Computed values

We ran r2SCAN meta-GGA on InAlTe2 (Cm) (+1.5% uniaxial strain along [100]) and found that its mean atomic volume is 33 A^3/atom.
When C12H10Cl2HgN2O4 (P-1, triclinic) (external pressure of 1 GPa) is calculated with r2SCAN+D3(BJ)-ATM, the mean atomic volume is 10 A^3/atom. In the lab, C12H10Cl2HgN2O4 (P-1) at ambient pressure shows a volume of 11.63 Å³/atom (298 K, diffraction).
When GeTa2Se4 (C2/m, monoclinic) is calculated with PET-OMat-S (machine-learned potential), the mean atomic volume is 22 A^3/atom.
We ran r2SCAN+D3(BJ) on PtNO2F6 (Cmmm, orthorhombic) (ε_[010] = -0.8%, uniaxial) and found that its mean atomic volume is 12 A^3/atom.